DFT results

| Compound | Symmetry | System | Theory | Remark | Electron affinity [eV] | experiment |
|---|---|---|---|---|---|---|
| Ga3AlP2Sb2 | P3m1 | (11-20) surface, 4.1 Å film | GGA-PBEsol | - | 3.9 | - |
| monoclinic BiCdClS2 | C2/m, monoclinic | (010) face, 7.9 Å slab | HSE | - | 3.8 | - |
| RbCl3 | P-1 | (100) surface, 11.0 Å film | r²SCAN | - | 4.6 | - |
| trigonal CHf2N4 | P-3m1, trigonal | (11-20) face, 5.3 Å slab | HISS+SOC | - | 2.8 | - |
| orthorhombic Cd3Mg2Se2Te3 | Imm2, orthorhombic | (010) face, 4.5 Å slab | r²SCAN+rVV10 | - | 3.5 | - |
| trigonal CdCl6CsSc | P312, trigonal | (11-20) face, 6.7 Å slab | GGA-PBEsol | - | 3.8 | - |
| SrTe | P63/mmc | (11-20) surface, 11.5 Å film | GGA-PBEsol | - | 2.8 | SrTe (Fm-3m): electron affinity 2.4 eV (temperature dependence of conductivity and thermionic emission) |
| rhombohedral Hg3MgTe5Zn | R3m, rhombohedral | (11-20) face, 4.5 Å slab | GGA-PBEsol | - | 3.6 | - |
| SnSSe | C2/m | sheet, 2 layers | HSE06+D3 | - | 5.0 | - |
| rhombohedral AsGaIn4Sb4 | R3m, rhombohedral | (11-20) face, 4.5 Å slab | GGA-PBEsol | - | 3.8 | - |
| orthorhombic HgIn4Se3 | Pmn2_1, orthorhombic | (110) face, 12.0 Å slab | HSE | - | 3.7 | - |
| orthorhombic AsHgSbSr2 | Cmc2_1, orthorhombic | (110) face, 8.8 Å slab | HSE | - | 2.1 | - |
| KTlO | C2/m | (010) surface, 3.6 Å film | HSEsol | - | 2.1 | - |
| orthorhombic GeO8Ti2Zr | Cmm2, orthorhombic | (100) face, 9.7 Å slab | r²SCAN | - | 6.0 | - |
| Zn2CdO3 | Cmc21 | (110) surface, 10.1 Å film | r²SCAN | - | 4.7 | - |
| rhombohedral Bi2S2Te | R3m, rhombohedral | free-standing 2D crystal, 2L | HSE06+D3 | doubtful | 5.9 | - |